| crystal | space group | theory | remark | atomic volume [Å3/atom] | measured |
|---|---|---|---|---|---|
| O2SeSr4Te | Amm2, no. 38 | GGA-PBEsol | - | 26.3 | - |
| AsIn4PSb2 | Amm2, no. 38 | r2SCANh | - | 30.6 | - |
| Cr2In4S7Se | Cm, no. 8 | PET-OMat-S (machine-learned potential) | - | 22.8 | - |
| Mg5Ni4Sr2Zn | Cmmm, no. 65 | r2SCAN-L | - | 19.7 | - |
| Co5Ir7 | Cmmm, no. 65 | HSEsol | doubtful: the cell isn't fully relaxed | 13.0 | - |
| Cd5S3SeTe | Imm2, no. 44 | MACE-MPA-0+D3(BJ) (machine-learned potential) | - | 27.7 | - |
| Cl3IPdRb2 | Amm2, no. 38 | LAK | - | 34.5 | - |
| FeAl5Cd | Ama2 | GGA-PBEsol | - | 15.6 | - |
| A15 Cr3Rh | Pm-3n, no. 223 | GGA-PBEsol | - | 11.9 | - |
| In2S | P31m | SevenNet-0 (machine-learned potential) | - | 27.8 | - |
| InPSZn | Cm, no. 8 | PET-MAD-S 1.6+D3(BJ) (machine-learned potential) | - | 22.6 | - |
| Ag3As2O8Sc | C2/m, no. 12 | rMS-RPBEl | - | 14.4 | - |
| BrMnSbSe2 | Pnma, no. 62 | PET-OMat-S (machine-learned potential) | not the ground state | 26.5 | volume = 25.57 Å³/atom (diffraction) |
| Hg3Yb | P6_3/mmc, no. 194 | GGA-PBEsol | - | 22.7 | - |
| AlCNb3 | Cmcm, no. 63 | r²SCAN | - | 15.0 | - |
| CoTi | Cmcm, no. 63 | r2SCAN+rVV10 | - | 12.9 | - |
| NaPb2RbSb2 | Cm, no. 8 | LDA | - | 33.5 | - |
| rhombohedral CdO3Ti | - | GGA-PBEsol | - | 11.8 | volume = 11.85 Å³/atom (diffraction) |
| rock salt TeY | Fm-3m, no. 225 | PET-MAD-S 1.6 (machine-learned potential) | - | 29.1 | volume = 28.30 Å³/atom (diffraction) |
| YScAgHg3 | P1 | PET-OMat-S (machine-learned potential) | - | 23.1 | - |
| Ir4Mo5Ni2W | Cm, no. 8 | r²SCAN | - | 14.3 | - |
| Fe2Si4Zr3 | C2/m, no. 12 | SevenNet-0 (machine-learned potential) | - | 15.5 | - |
| AgAl3P2Te2 | P-4m2, no. 115 | r²SCAN | - | 25.2 | - |
| BaS2Se2Sr5Te2 | Pm, no. 6 | r²SCAN | - | 33.1 | - |